Calculated properties

Crystal & Space group & System & Functional & Remark & Result & observed \\
\hline
TiMo2Ni9 & Fmmm & - & EAM (force field) & without LO-TO splitting & highest phonon wavenumber at q = 0 (without LO–TO splitting) 345 cm⁻¹ & - \\
Fe3Pb & P6_3/mmc & - & PBEsol & without LO-TO splitting & highest phonon wavenumber at q = 0 (without LO–TO splitting) 254 cm⁻¹ & - \\
SiSe2F5 & C2/m & - & HSE06+D3(BJ) & - & mean density of states in a window of roughly ±0.2 eV centred on EF 0.083 states/eV per atom & - \\
HgTe & F-43m & - & PBEsol & - & cell volume per atom 34 A^3/atom & volume 33.70 Å³/atom (diffraction) \\
VSTe & R-3m & - & r2SCAN+D3(BJ) & - & mean density of states in a window of roughly ±0.2 eV centred on EF 0.579 states/eV per atom; spin polarization near EF 72.43 %; largest single-site spin moment (m_max) 1.484 μ_B & - \\
V5Ru & Cmmm & - & PET-OMAD-S (machine-learned potential) & - & VRH shear modulus G 67.45 GPa; VRH-averaged elastic modulus E 182.3 GPa; ν_VRH 0.351; longitudinal sound speed in the polycrystalline material 6.212 km s⁻¹; shear sound speed (polycrystalline) 2.973 km s⁻¹; Debye temperature from elastic constants 424.4 K & - \\
Ti2PtSSe5 & P3m1 & at 4 GPa & HISS & - & theoretical band gap 0.0 eV & - \\
Cs2Ag3H5 & C2/m & - & r²SCAN & without LO-TO splitting & highest phonon wavenumber at q = 0 (without LO–TO splitting) 1411 cm⁻¹ & - \\
In2O3 & R3m & - & PET-OMat-S (machine-learned potential) & - & cell volume per atom 14 A^3/atom & In2O3 (R-3c): volume 12.61 Å³/atom (diffraction) \\
ZrP2 & P6/mmm & - & r²SCAN & without LO-TO splitting & highest phonon wavenumber at q = 0 (without LO–TO splitting) 230 cm⁻¹ & - \\
ordered Ba0.5Sr0.5Ni2 & Immm & - & r²SCAN & - & cell volume per atom 21 A^3/atom & - \\
Ta2CuRuNi2Ga2 & C222 & on the lattice of V2CuRuNi2Ga2 & PET-OMat-S (machine-learned potential) & without LO-TO splitting & highest phonon wavenumber at q = 0 (without LO–TO splitting) 298 cm⁻¹ & - \\